Crystal & Symmetry & Case & Theory & Volume [Å³/atom] & experiment \\
\hline
tetragonal AsBiGa2 & P-4m2, no. 115 & - & r2SCAN & 23 & - \\
19H-SiC & P3m1 & - & Tersoff (force field) & 10 & volume 10.34 Å³/atom (diffraction) \\
L10 AuCu & - & - & PBE & 15 & volume 14.39 Å³/atom (diffraction) \\
monoclinic MoN5W4 & Cm, no. 8 & under uniaxial strain of +2% in the [100] direction & r2SCAN & 10 & - \\
fcc nickel & - & - & PBE & 11 & volume 10.94 Å³/atom (293 K, diffraction) \\
orthorhombic BiMn2O6Sb & Cmcm, no. 63 & - & PBE+U & 16 & - \\
Sc3InN4 & P4/mmm & - & PBE & 12 & - \\
orthorhombic Mg2O3Zn & Immm, no. 71 & - & PET-MAD-S 1.6 (machine-learned potential) & 9 & - \\
In2PAs & R3m & - & PET-MAD-S 1.6 (machine-learned potential) & 27 & - \\
monoclinic NiPd2Si4Ti & Pm, no. 6 & - & MACE-MPA-0 (machine-learned potential) & 14 & - \\
trigonal Al5As3GaP3 & P3m1, no. 156 & - & r2SCAN & 22 & - \\
tetragonal NbRh & P4/mmm, no. 123 & - & AM05 & 15 & volume 15.38 Å³/atom (diffraction) \\
orthorhombic RuS4Sn & Cmmm, no. 65 & - & PET-OMat-S (machine-learned potential) & 21 & - \\
orthorhombic sodium iron trifluoride (NaFeF3) & Cmcm, no. 63 & - & PBE+U & 12 & volume 11.95 Å³/atom (300 K, diffraction) \\
hcp elemental ruthenium & P6_3/mmc, no. 194 & - & SevenNet-l3i5 (machine-learned potential) & 14 & volume 13.57 Å³/atom (diffraction) \\
tetragonal Ba2O9SrTi3 & P4mm, no. 99 & biaxial ε∥ = +0.8%, (001) plane & PET-MAD-S 1.6 (machine-learned potential) & 13 & - \\